{"formula": "GdScFe4", "sg": "F-43m, No. 216", "xc": "SevenNet-0 (machine-learned potential)", "longitudinal wave speed cL in a polycrystal [km/s]": 4.048, "polycrystalline transverse sound velocity [km/s]": 1.986, "Debye temperature from elastic constants [K]": 268.1}
{"formula": "Li8HfO6", "sg": "R-3, No. 148", "case": "+3% uniaxial strain along [0001], other dimensions held", "xc": "PBE", "direction-averaged hole mass mh (harmonic mean) [m_e]": 1.871, "energy relative to the unstrained structure [meV per atom]": 3.893, "uniaxial stress σ (positive in tension) [GPa]": 4.954}
{"formula": "KLaRu2O6", "sg": "P4/mmm, No. 123", "case": "+2.25% shear strain between [100] and [001]", "xc": "PBE", "DOS within ~0.2 eV of EF [states/eV per atom]": 0.703, "energy relative to the unstrained structure [meV per atom]": 1.323, "stress in shear [GPa]": 1.522}
{"formula": "InS", "sg": "Pnnm, No. 58", "xc": "r2SCAN", "unit-cell parameter a [Å]": 4.715, "unit-cell edge length b [Å]": 10.65, "lattice constant c [Å]": 3.962, "D_calc [g/cm3]": 4.903, "mean nearest-neighbour (NN) spacing [Å]": 2.525, "shortest In nearest-neighbour distance [Å]": 2.525, "experiment": "a = 4.451, b = 10.65, c = 3.946 Å (orthorhombic, single crystal, 275 K, single-crystal X-ray diffraction, on the paper's own axes), density = 5.18 g/cm³"}
{"formula": "delafossite AgTaN2", "xc": "MACE-MPA-0+D3(BJ) (machine-learned potential)", "remark": "without LO-TO splitting", "highest Γ-point phonon frequency [cm⁻¹]": 646}
{"formula": "TaNb2N3", "sg": "Amm2, No. 38", "xc": "r2SCAN", "remark": "doubtful", "DOS within ~0.2 eV of EF [states/eV per atom]": 0.054}
{"formula": "LuLa4Sc3Si4", "sg": "C2/m, No. 12", "case": "-1% uniaxial strain along [001]", "xc": "PBEsol", "DOS within ~0.4 eV of EF [states/eV per atom]": 1.087, "energy relative to the unstrained structure [meV per atom]": 0.907, "uniaxial stress σ (positive in tension) [GPa]": -1.156}
{"formula": "In4Te2SeS", "case": "sheet", "xc": "PBEsol", "formation energy [eV/atom]": -0.35}
{"formula": "AuCNS", "sg": "P63mc", "xc": "PET-MAD-S 1.6 (machine-learned potential)", "min. optical phonon freq. at Γ (imag. as negative) [cm⁻¹]": -63.81}
{"formula": "Ni2PClBr2", "case": "sheet, -3% uniaxial strain in its plane, at right angles to a shortest lattice vector", "xc": "MACE-MPA-0 (machine-learned potential)", "energy relative to the unstrained structure [meV per atom]": 2.303, "σ2D (uniaxial, tensile positive) [N/m]": -0.932}
{"formula": "TaMo3CN", "sg": "Cm", "case": "+2.25% biaxial strain in the (001) plane", "xc": "LDA", "DOS within ~0.2 eV of EF [states/eV per atom]": 0.630}
{"formula": "WMoS2Se2", "case": "sheet", "xc": "HSE06@PBE", "E_vac − E_CBM [eV]": 3.50}